Formula, Space group, System, observed, Method, Remark, Result
rhombohedral CGaHf₂, "R3m, no. 160", -, -, hybrid DFT (HSE06), -, formation energy -0.83 eV per atom
Ir5Sn2, P4/mmm, -, -, DFT (r2SCAN), -, volume 17.0 Å³ per atom
tetragonal Pt₂Si₃, "P4̄c2, no. 116", -, -, DFT (r2SCAN), -, average DOS within approximately ±0.4 eV of the Fermi level 0.364 states/eV per atom
cubic CrMnV₂, "Fm3̄m, no. 225", -, -, rev-vdW-DF2, -, average DOS within approximately ±0.2 eV of the Fermi level 0.662 states/eV per atom; average band velocity magnitude at E_F 4.390 10⁵ m/s; Hill shear modulus 97.90 GPa; Hill Young's modulus E_H 259.0 GPa; C11 458.5 GPa; C12 136.7 GPa
cubic BiCu₃Te₄, "P4̄3m, no. 215", -, -, MACE-MPA-0 (machine-learned potential), -, bulk modulus B_0 42 GPa
triclinic C₂₂H₁₂Te₄, "P1̄, no. 2", -, -, vdW-DF2, doubtful: it relaxed to a cell whose proportions differ from the given one's by over 8%, calculated direct band gap 0.993 eV
cubic GaHf₄O₈, "F4̄3m, no. 216", -, -, TPSS, doubtful: it includes the strain energy of another functional's geometry, formation energy -2.91 eV per atom
tetragonal Ag₅In₄, "I4/mmm, no. 139", -, -, DFT-PBEsol, -, formation energy 0.01 eV per atom
monoclinic C₈H₁₈N₂Te₄, "C2/m, no. 12", at 2 GPa, -, rev-vdW-DF2, -, directionally averaged hole effective mass (harmonic mean) 1.899 mₑ
monoclinic AlGaPSb, "Pm, no. 6", -, -, DFT (r2SCAN), -, volume 24.4 Å³ per atom
orthorhombic Br₂O₄Pb₂SnTe, "Amm2, no. 38", "(100) in-plane biaxial strain of +2.4%, no out-of-plane cell relaxation", -, r2SCAN+SOC, -, directionally averaged hole effective mass (harmonic mean) 1.325 mₑ; strain energy 7.056 meV per atom; mean in-plane stress σ_∥ (positive = tensile) 2.149 GPa
tetragonal Co₄GePtSi₄V₂, "I4mm, no. 107", -, -, PBEsol+DMFT, -, highest long-lived on-site d-electron moment in the paramagnetic (PM) phase 0.405 μB; instantaneous d-shell moment (maximum over sites) 1.879 μB; mass enhancement m*/m 1.423
YbMn2Ga2, I4/mmm, -, -, MS-B86bl, not the ground state, formation energy -0.24 eV per atom
NiGeO3, R-3, R-3 order with 25% unlike pairs, -, DFT (r2SCAN), -, net magnetization 0.40 Bohr magnetons per atom
Mg4Pt2PdZn, R-3m, -, -, DFT (r2SCAN), -, volume 15.8 Å³ per atom
B8 MgTe, -, (0001) in-plane biaxial strain of +1.5%, unstrained MgTe (P63mc): volume = 33.00 Å³/atom (diffraction), hybrid DFT (HSE06), -, volume 26.6 Å³ per atom
tetragonal MgTiZn, "P4/nmm, no. 129", -, -, DFT (r2SCAN), -, volume 17.5 Å³ per atom
tetragonal CaCoGa₆, "P4/mmm, no. 123", -, -, MACE-MPA-0 (machine-learned potential), without LO-TO splitting, top zone-centre optical mode 243 cm^-1
cubic Cd₃Cr, "Pm3̄m, no. 221", -, -, DFT (r2SCAN), not the ground state, net magnetization 1.02 Bohr magnetons per atom
trigonal S₂Se₄TiW₂, "P3m1, no. 156", -, -, HSE12, -, average DOS within approximately ±0.2 eV of the Fermi level 0.116 states/eV per atom
orthorhombic C₄H₁₀N₂O₄, "P2₁2₁2₁, no. 19", -, -, EV93, -, directionally averaged hole effective mass (harmonic mean) 5.123 mₑ
marcasite-type NiSe₂, "Pnnm, no. 58", -, -, optB88-vdW, -, calculated energy band gap 0.00 eV
gamma′-AlNi₃, "Pm3̄m, no. 221", -, bulk modulus = 173.9 GPa (single crystal), EAM (force field), -, bulk modulus B_0 185 GPa
rhombohedral In₂Ni₃Sn₃, "R3̄m, no. 166", -, -, MACE-MPA-0 (machine-learned potential), without LO-TO splitting, top zone-centre optical mode 237 cm^-1
cubic CoNi₇, "Fm3̄m, no. 225", "(001) in-plane biaxial strain of -1.5%, no out-of-plane cell relaxation", -, DFT-PBEsol, -, average DOS within approximately ±0.2 eV of the Fermi level 1.514 states/eV per atom; spin polarization P close to the Fermi level -80.05 %; largest local magnetic moment (spin contribution) 1.650 μB; strain energy 7.974 meV per atom; mean in-plane stress σ_∥ (positive = tensile) -8.301 GPa
rhombohedral ordered Ga₀.₈Al₀.₂P, "R3m, no. 160", (0001) in-plane biaxial strain of +0.8%, -, DFT (r2SCAN), -, lattice constant a 3.885 Å; unit-cell parameter c 47.08 Å; calculated density 3.731 g/cc; mean nearest-neighbour (NN) spacing 2.363 Å; shortest Al–neighbor distance in the first coordination shell 2.366 Å; first-shell Al bond distance (max.) 2.372 Å
trigonal AsO₆SrTa, "P312, no. 149", -, -, mBJ, -, electron band mass 0.89 mₑ
rhombohedral COTe, "R3m, no. 160", uniaxial [112̄0] strain of -1%, -, optB88-vdW, -, volume 26.6 Å³ per atom
trigonal C₂Hf₃Te₂Zr, "P3m1, no. 156", -, -, LDA (VWN), -, average DOS within approximately ±0.2 eV of the Fermi level 0.234 states/eV per atom
tetragonal Ag₁₂In₃Sn, "P4/mmm, no. 123", -, -, DFT (r2SCAN), -, lattice constant a 4.185 Å; unit-cell parameter c 16.88 Å; calculated density 9.870 g/cc; mean nearest-neighbour (NN) spacing 2.959 Å
tetragonal IrMgSc₂, "P4/mmm, no. 123", (110) in-plane biaxial strain of +1%, -, DFT-PBEsol, -, volume 20.2 Å³ per atom
trigonal Ga₂In₅N₈Sc, "P3m1, no. 156", -, -, DFT (LDA), -, directionally averaged hole effective mass (harmonic mean) 0.317 mₑ